First-principles data

HSE06 run on Ge3P4 (P-43m) finished: computed band gap = 0.77 eV
HSE06 run on AlIn2N3 (Imm2) finished: computed band gap = 1.63 eV
HSE06 run on calcium aluminum silicon nitride (P21) finished: computed band gap = 4.75 eV; vs experiment: CaAlSiN3 (alloy, Cmc21): band gap = 5.0 eV
r2SCAN run on ordered Mg0.25Zn0.75O (P-43m) finished: computed band gap = 1.83 eV; vs experiment: Mg0.25Zn0.75O (alloy, wurtzite, P63mc): band gap = 3.8 eV (film, 300 K, optical absorption)
GW (G0W0 from r2SCAN) run on Ca2NO3P (Pnma), start: r²SCAN finished: computed band gap = 6.51 eV
TASK run on SrTiSi3O9 (P-6c2) finished: computed band gap = 4.13 eV
HSE06 run on SrSiF6 (Fm-3m) finished: computed band gap = 9.36 eV
r2SCAN+rVV10 run on sulphotsumoite (Bi3STe2) finished: computed band gap = 0.00 eV
HSE06 run on Zn3BeSe4 (I-42m) finished: computed band gap = 3.04 eV
HSE06 run on AgCdInSe3 (Cc) finished: computed band gap = 0.91 eV
HSE06 run on AlGeP (P3m1) finished: computed band gap = 1.28 eV
HSE06 run on KTaWO6 (Ima2) finished: computed band gap = 4.76 eV
G0W0 with spin-orbit coupling run on magnesium zirconium trioxide (R-3) finished: computed band gap = 7.03 eV
HSE06 run on AgCuHgS4Sn (I-4) finished: computed band gap = 0.74 eV
HSE06 run on Ag3CdF6 (P21/c) finished: computed band gap = 1.50 eV
HSE06 run on calcium tantalum oxynitride (Pmc21) finished: computed band gap = 2.75 eV; vs experiment: CaTaO2N (perovskite, Pnma): optical gap = 2.4 eV (powder, from absorption onset wavelength, diffuse reflectance)
HSE06 run on ordered CdTe0.25Se0.75 (I-42m) finished: computed band gap = 1.43 eV
evGW0 run on C3A (I4/mmm) finished: computed band gap = 5.52 eV
HSE06 run on O64Si31Sn (C2) finished: computed band gap = 6.42 eV
HSE06+D3 run on AgCd2GaS4 (Pmn21) finished: computed band gap = 2.32 eV; vs experiment: optical gap = 2.15 eV (orthorhombic, 300 K)
HSE06 run on Ba6CeO8 (Fm-3m) finished: computed band gap = 4.13 eV
G0W0 with spin-orbit coupling run on spinel zinc indate finished: computed band gap = 3.25 eV
r2SCAN+rVV10 run on AlSe3Y4 (Pm-3m) finished: computed band gap = 0.00 eV
HSE06 run on B2CdFKO6Zn2 (P-31c) finished: computed band gap = 4.64 eV